DFT results

We ran DFT-PBE on a sheet of MnPtS4 (space group P2/m) (2 layers) and found that its total magnetic moment per atom is 0.50 μ_B/atom. We ran DFT-PBE on chromium iron telluride (CrFeTe2) (space group P-3m1, No. 164) and found that its total magnetic moment per atom is 1.01 μ_B/atom. We ran DFT-PBE on a (100) surface slab of dimanganese arsenide (thickness ≈ 7 Å, Fe substituted for the outermost Mn) and found that its total magnetic moment per atom is 1.67 μ_B/atom. When the (001) face of rutile vanadium dioxide (space group P4_2/mnm, No. 136) (film 7.0 angstroms in thickness) is calculated with WC, the total magnetic moment per atom is 0.20 μ_B/atom. When L10 GaMn (space group P4/mmm, No. 123) is calculated with DFT (LDA), the total magnetic moment per atom is 1.26 μ_B/atom. We ran DFT-PBE on GdZn (space group Pm-3m) and found that its total magnetic moment per atom is 3.77 μ_B/atom. Measurements on GdZn (Pm-3m) find a net moment of 3.68 μB/atom (at 5 K, from magnetisation curves, on a polycrystal). When Co2Fe2MnSi2V (space group P-4m2, No. 115) is calculated with RPBE, the total magnetic moment per atom is 0.75 μ_B/atom. We ran optB88-vdW on Fe7Co5Ni2 (space group Cmmm) and found that its total magnetic moment per atom is 2.07 μ_B/atom.